monoclinic AlNa3F6 by LAK => lattice parameter a 5.313 Å, unit-cell edge length b 5.547 Å, cell parameter along the c axis 9.264 Å, beta 124.43 degrees; vs expt.: a = 5.414 Å (monoclinic alpha phase, 295 K, P21/n setting, diffraction, on the paper's own axes)
Ru4PrP12 in #204 by r2SCAN+D3 => lattice parameter a 8.041 Å; vs expt.: a = 8.052 Å (filled skutterudite)
PtSe2 in #164 by r2SCAN+D4 (remark: the same as without the splitting, since it is a metal in r²SCAN+D4) => frequency of the highest optical mode at Γ with LO–TO splitting 229 1/cm
NiLaC2 in #38 by vdW-DF-cx => ΔH_f -0.33 eV atom⁻¹
hexagonal Pd2Si by vdW-DF-cx => atomic volume 14.0 Å³ per atom; vs expt.: volume = 13.94 Å³/atom (diffraction)
rhombohedral KIO3 by DFT (LDA) (remark: of the electrons alone, at long wavelengths) => optical index n 2.17, birefringence δ 0.195; vs expt.: KIO3 (monoclinic): refractive index = 1.828 (single crystal, at 589 nm, middle principal value)
MnBr2 in #164 by revTPSS (remark: it relaxed far from the starting structure) => m_spin(Mn) 4.43 μ_B; vs expt.: ordered moment = 5 μB (trigonal, for Mn, 1.35 K)
tetragonal spinel NbZnLiO4 in #95 by r2SCANh => high-frequency dielectric constant ε_∞ 4.00
SrIn2As2 in P63/mmc by vdW-DF3-opt2 => ΔH_f -0.64 eV atom⁻¹
olivine-type Al2BeO4 by optB88-vdW => elastic stiffness constant C33 499 GPa, elastic stiffness constant C44 139 GPa, elastic stiffness constant C66 137 GPa
cristobalite-type BPO4 by DFT-PBEsol => atomic volume 10.7 Å³ per atom; vs expt.: volume = 10.38 Å³/atom (diffraction)
NbBiO4 in #52 by DFT-PBEsol => lattice parameter a 5.694 Å, unit-cell edge length b 11.661 Å, cell parameter along the c axis 4.991 Å; vs expt.: a = 5.683, b = 11.717, c = 4.985 Å (diffraction, on the paper's own axes)
cubic ZrO2 by PBE+D3 => ΔH_f -3.43 eV atom⁻¹; vs expt.: ZrO2 (phase not stated): formation enthalpy = -1100.6 kJ/mol (298 K)
Cu3Mg(OH)6Cl2 in P-3m1 by PBE+D3 => ΔH_f -1.06 eV atom⁻¹
YbTe in Fm-3m by vdW-DF-cx => compression modulus 46 GPa; vs expt.: bulk modulus = 46 GPa (298 K)
YbPO4 in #141 by r2SCAN+D4 => atomic volume 11.5 Å³ per atom; vs expt.: volume = 11.52 Å³/atom (diffraction)
orthorhombic perovskite ZrCaO3, r²SCAN-relaxed geometry by AFQMC, under hydrostatic pressure (remark: in a supercell of 20 atoms, carried to the infinite crystal by the RPA) => compression modulus 170 GPa; vs expt.: bulk modulus = 154 GPa (GdFeO3-type perovskite, isothermal, from high-pressure compression)
IrS2 in #62 by MACE-MPA-0 (a learned potential that was trained on PBE), at its own relaxed structure and not DFT's => atomic volume 17.4 Å³ per atom; vs expt.: volume = 16.54 Å³/atom (diffraction)
Ga4SnS7 in Pc, on the r2SCAN structure by r2SCAN0 => theoretical smallest direct band-gap energy E_g,dir 4.42 eV; vs expt.: band gap = 3.1 eV (monoclinic)
bixbyite In2O3 in #206 by DFT-PBE => atomic volume 13.6 Å³ per atom; vs expt.: volume = 12.94 Å³/atom (diffraction)
ZnBa2Si2O7 in #15 by hybrid DFT (HSE06) => static relative permittivity 9.5; vs expt.: static permittivity = 8.09 (polycrystal, microwave measurement at 12.5 GHz)
MnNa2Ge2Se6 in #140 by DFT (r2SCAN) => m_spin(Mn) 4.32 μ_B
CuSiO3·H2O in #148 by DFT-PBE => m_spin(Cu) 0.59 μ_B
half-Heusler BiPdLa by PBE+D3 => elastic stiffness constant C33 138 GPa, elastic stiffness constant C44 30.4 GPa, elastic stiffness constant C66 30.4 GPa
gadolinium orthoferrite (FeGdO3) by DFT-PBE => frequency of the highest optical mode at Γ with LO–TO splitting 542 1/cm
EuKPSe4 in #11 by DFT-PBEsol => ΔH_f -0.98 eV atom⁻¹
NaCl-type BaS by rev-vdW-DF2 => atomic volume 32.4 Å³ per atom; vs expt.: volume = 32.58 Å³/atom (diffraction)
hcp Ho by optB88-vdW (remark: 4f moments left out) => magnetization M 0.00 μ_B/atom; vs expt.: saturation moment per atom = 10.34 μB (low-temperature saturation magnetization)
CrOCl in #59 by r2SCAN0 => m_spin(Cr) 2.48 μ_B
Fe2BP3O12 in #176 by DFT-PBEsol => lattice parameter a 8.056 Å, cell parameter along the c axis 7.439 Å; vs expt.: a = 8.031, c = 7.409 Å (hexagonal)
wolframite NbInO4 by BEEF-vdW => elastic stiffness constant C33 259 GPa, elastic stiffness constant C44 63.0 GPa, elastic stiffness constant C66 40.8 GPa
Sn7Ru3 in #229 by LAK => lattice parameter a 9.556 Å; vs expt.: a = 9.351 Å (Ir3Sn7 type (D8f))